C11H14O3 (P1): theory against experiment

### Volume
| source | value | notes |
|---|---|---|
| r²SCAN+rVV10 | 8.12 Å³/atom | calculated |
| experiment | 8.74 Å³/atom | 293 K, diffraction |